First-principles data

formula & symmetry & system & method & remark & result & measured \\
\hline
Bi$_{2}$FeAlO$_{6}$ & R3 & +2.4% biaxial strain in the (11-20) plane & HSE06 & - & largest spin moment on one atom 4.185 μB & - \\
CsMnO$_{2}$ & Cmce & - & PBE+U & - & largest spin moment on one atom 3.980 μB & - \\
MnAl2O4F & P32 & - & PBE+U & - & largest spin moment on one atom 3.940 μB & - \\
Li$_{4}$RuIrO$_{6}$ & C2 & +1.6% biaxial strain in the (010) plane & PBE & - & largest spin moment on one atom 1.666 μB; energy relative to the unstrained cell 2.214 meV/atom; mean in-plane stress, positive in tension 2.714 GPa & - \\
MgCo$_{7}$O$_{8}$ & P3m1 & +1.5% uniaxial strain along [0001], other dimensions held & PBE & not the ground state & largest spin moment on one atom 2.556 μB; energy relative to the unstrained cell 1.550 meV/atom; uniaxial stress, positive in tension 3.101 GPa & - \\
CoCO3 & R-3c & +1.5% uniaxial strain along [0001] & PBEsol & - & largest spin moment on one atom 2.500 μB & - \\
Co$_{2}$ZnNb$_{2}$O$_{8}$ & C2/c & - & PBE+U & - & largest spin moment on one atom 2.680 μB & - \\
MnP$_{2}$O$_{7}$ & P6$_{3}$/m & spins alternating (0001) planes & PBE+U & - & largest spin moment on one atom 3.036 μB & - \\
Cs$_{6}$CoZnCl$_{10}$ & I$\bar{4}$2m & at 1.5 GPa & PBEsol & - & largest spin moment on one atom 2.300 μB & - \\
ilmenite-type MnNiO$_{3}$ & R$\bar{3}$ & -2.4% biaxial strain in the (11-20) plane, other dimensions held & PBE+U & - & largest spin moment on one atom 2.847 μB & unstrained MnNiO3 (R-3): ordered moment 2.2 μB (for Mn, neutron diffraction) \\
paraelectric hexagonal YMnO$_{3}$ & P6$_{3}$/mmc & +2% biaxial strain in the (10-10) plane, other dimensions held & PBE & - & largest spin moment on one atom 3.597 μB & unstrained YMnO3 (hexagonal, P63cm): ordered moment 3.24 μB (for Mn, 6 K, neutron powder diffraction) \\
KMn$_{2}$Nb$_{3}$O$_{10}$ & P4/mmm & - & PBE+U & - & largest spin moment on one atom 4.680 μB & - \\